| Formula | Symmetry | System | Theory | Remark | Result | observed |
|---|---|---|---|---|---|---|
| monoclinic O4TeZn | No. 13 | at 12 GPa | r2SCAN | - | softest optical mode frequency at q = 0 (negative if unstable) 143.2 1/cm | - |
| tetragonal AgGaSe2 | No. 115 | - | PBEsol | without LO-TO splitting | highest-frequency Γ mode without LO–TO splitting 259 1/cm | AgGaSe2 (I-42d): highest zone-centre phonon = 254.8 cm⁻¹ (Raman scattering) |
| tetragonal GaLi2O4V | No. 82 | - | MACE-MPA-0 (machine-learned potential) | - | Hill-averaged shear modulus G_H 35.70 GPa; Young's modulus (Voigt–Reuss–Hill average) 93.14 GPa; C11 100.2 GPa; C12 60.98 GPa; C13 70.68 GPa; C33 114.4 GPa | - |
| tetragonal Cs3RbTe2 | No. 115 | - | PBEsol | - | E_form -1.02 eV per atom | - |
| hexagonal B4TiV | No. 191 | - | r2SCAN | - | mean atomic volume 8.1 Å³ per atom | - |
| antiperovskite Co4N | - | +1% uniaxial strain along [111] | r2SCAN | - | DOS within ~0.2 eV of E_F 0.897 states/eV per atom; spin polarization P close to the Fermi level -77.73 %; largest local magnetic moment (spin contribution) 2.102 μB; ΔE vs. the undeformed cell -0.231 meV per atom; uniaxial tensile stress (negative in compression) 0.765 GPa | Co4N (Pm-3m): ordered moment = 1.75 μB (film, for Co, 17 K, polarised neutron reflectivity at 0.5 T) |
| rhombohedral CaCl2 | No. 166 | - | r²SCAN+D3(BJ) | - | cell length a 4.091 Å; c 34.14 Å; ρ_calc 2.234 g/cc; average nearest-neighbor distance ⟨d_NN⟩ 2.741 Å; mean Cl–neighbor distance (3 nearest neighbors) 2.741 Å | CaCl2 (hydrophilite, Pnnm): density = 2.152 g/cm³ (288 K) |
| monoclinic Ge2LuO7Sc | No. 5 | - | r²SCAN0 | - | theoretical E_g (direct) 7.061 eV | - |